## H₂NbO₆U in Cm, monoclinic
hybrid DFT (HSE06) results
calculated least direct gap: 3.52 eV

## AgCs₂F₆Ir in Fm3̄m, cubic
hybrid DFT (HSE06) results
calculated least direct gap: 3.58 eV

## Bi₄O₁₂Ti₃ in Fmm2, orthorhombic
DFT (PBE) results
calculated least direct gap: 2.98 eV

## KAl2H7 in P-1
DFT (r2SCAN) results
calculated least direct gap: 4.42 eV

## BaCdF₄ in Cmc2₁, orthorhombic
r²SCAN0 results
calculated least direct gap: 7.53 eV
density: 5.32 g/cm³
energy above competing phases: 35 meV/atom

## BiNbO₄ in I4₁/a, tetragonal
hybrid DFT (HSE06) results
calculated least direct gap: 4.19 eV
measured: BiNbO4 (P-1): optical gap = 3.36 eV (at an unstated temperature, by diffuse reflectance, on a polycrystal)

## Br₆Cs₂Pd in I4/mmm, tetragonal
hybrid DFT (HSE06) results
calculated least direct gap: 1.38 eV

## Co₂Cs₂O₅ in R3̄m, rhombohedral
hybrid DFT (HSE06) results
calculated least direct gap: 3.02 eV
density: 4.39 g/cm³